First-principles data

Compound, Space group, Case, Theory, Remark, Result, expt.
rhombohedral perovskite AlBiO3, -, -, DFT (PBE), -, a-axis lattice constant 5.422 Å; cell length c 13.46 Å; calculated density 8.255 g cm⁻³; mean nearest-neighbour distance 1.985 Å; smallest first-neighbour distance of oxygen 1.896 Å; longest O bond length in the first coordination shell 1.998 Å, "a = 5.375, c = 13.393 Å (trigonal), density 8.201 g/cm³ (perovskite, from unit-cell volume)"
β-MoSi2, P6222, +1% biaxial strain in the (0001) plane, DFT (PBE), -, ε_zz (z normal to the (0001) plane) -0.584 %, -
SnSi4C5, Imm2, -, MACE-MPA-0 (machine-learned potential), -, Voigt–Reuss–Hill shear modulus 134.6 GPa; aggregate Young's modulus Y (VRH) 328.1 GPa; Poisson's ratio (Hill) 0.219; Vickers hardness (empirical model) 20.32 GPa; v_L (polycrystal) 9.467 km s⁻¹; polycrystalline shear wave velocity 5.676 km s⁻¹, -
Al2RhTi, I4/mmm, -, SevenNet-0 (machine-learned potential), doubtful; without LO-TO splitting, highest phonon wavenumber at q = 0 (without LO–TO splitting) 291 cm^-1, -
wurtzite AlSb, P63mc, -, GW (G0W0 from PBE), -, theoretical minimum direct energy gap 1.646 eV, "AlSb (cubic): smallest direct gap 2.3 eV (4.2 K, at the Γ point)"
Al2PAs, P-4m2, on the lattice of Ga2PAs, DFT (PBEsol), -, lowest zone-center optical phonon frequency (negative if imaginary) 110.7 cm^-1; ⟨ε_∞⟩ 8.861; directionally averaged long-wavelength refractive index 2.977, -
CuAu-ordered GaAlAs2, P-4m2, -, PET-MAD-S 1.6 (machine-learned potential), -, V/N 22.9 Å³ per atom, -
MoTa3O6, R3, -, DFT-LDA, doubtful: it includes the strain energy of another functional's geometry, E_form -2.48 eV atom⁻¹, -
Heusler Co2ZnGe, -, -, DFT (PBEsol), -, total magnetic moment per atom 0.05 Bohr magnetons per atom, -
CdCu5, P6/mmm, -, DFT (PBEsol), without LO-TO splitting, highest phonon wavenumber at q = 0 (without LO–TO splitting) 327 cm^-1, -
barium-I, -, -, DFT (PBEsol), -, V/N 58.4 Å³ per atom, "volume 62.50 Å³/atom (5 K, diffraction)"
TiVSSe3, P3m1, -, DFT-LDA, doubtful: it includes the strain energy of another functional's geometry, E_form -1.07 eV atom⁻¹, -
CoMnSb2As2, Pm, under 16 GPa, DFT-LDA, -, total magnetic moment per atom 0.10 Bohr magnetons per atom, -
BiInCo4, P-6m2, -, r2SCAN meta-GGA, -, V/N 14.9 Å³ per atom, -
Ta, Pm-3n, -, EAM (force field), -, V/N 18.3 Å³ per atom, Ta (P-421m): volume 18.41 Å³/atom (diffraction)
GeSi4C5, Cm, on the lattice of SnSi4C5, DFT (PBE), -, mean nearest-neighbour distance 1.939 Å; ⟨d⟩ from the Ge site to its 4 NNs 2.019 Å, -